rutile (titanium dioxide), (001) biaxial strain, ε = +1.5% | DFT (r2SCAN) | theoretical E_g (direct) 2.243 eV; vs observed: unstrained TiO2 (rutile, P42/mnm): smallest direct gap = 3.2 eV
NaLiSb2Se4 [Pmm2], +1% uniaxial strain along [001] | hybrid DFT (HSE06) | theoretical E_g (direct) 0.549 eV
indium gallium nitride InGaN₂ [#156] | r2SCANh | theoretical E_g (direct) 1.329 eV; vs observed: In0.5Ga0.5N (alloy, wurtzite, P63mc): band gap = 1.75 eV (film, 295 K, optical absorption)
Al₂PAs [#160], (0001) biaxial strain, ε = -0.75% | HSE06@PBE | theoretical E_g (direct) 2.978 eV
β-germanium nitride [#176] | revPBE | theoretical E_g (direct) 2.078 eV
GeSi5N8 [Pm], -2.25% biaxial strain in the (100) plane, other dimensions held | HSE06@PBE | theoretical E_g (direct) 6.240 eV
AlTaO4 [Cmmm], -1% biaxial strain in the (100) plane | DFT-PBE | theoretical E_g (direct) 1.796 eV
cubic germanium telluride [#225] | PBE0 (remark: doubtful) | theoretical E_g (direct) 1.034 eV
HZO (HfZrO₄) [#115], +2.4% uniaxial strain parallel to [001] | SCAN | theoretical E_g (direct) 5.014 eV
In6Ga2Te3Se5 [Pm], +1% biaxial strain in the (001) plane | HSE06@PBE | theoretical E_g (direct) 0.391 eV
tin strontium hafnium oxide SnSrHf₂O₆ [#38] | HSE06@PBE | theoretical E_g (direct) 4.539 eV
zinc-blende ZnS, +2% strain along [111], no Poisson relaxation | GW (G0W0@PBEsol) | theoretical E_g (direct) 3.179 eV; vs observed: unstrained ZnS (sphalerite, F-43m): band gap = 3.67 eV
magnesium cadmium zinc oxide MgCdZnO₃ [#156], (0001) biaxial strain, ε = -0.5% | DFT (r2SCAN) | theoretical E_g (direct) 0.413 eV
Cu₅FBr₄ [#139], under 9 GPa | r2SCAN+D3(BJ) (remark: doubtful: the gap is so narrow that the bands may be crossed or inverted) | theoretical E_g (direct) 0.968 eV
scandium indium gallium nitride ScIn₂GaN₄ [#8], under 2.5 GPa | hybrid DFT (HSE06) | theoretical E_g (direct) 2.177 eV
silica (SiO₂) [#141] | r2SCAN+D3(BJ) | theoretical E_g (direct) 7.351 eV; vs observed: SiO2 (P42/mnm): optical gap = 8.75 eV (single crystal, 290 K, optical absorption threshold)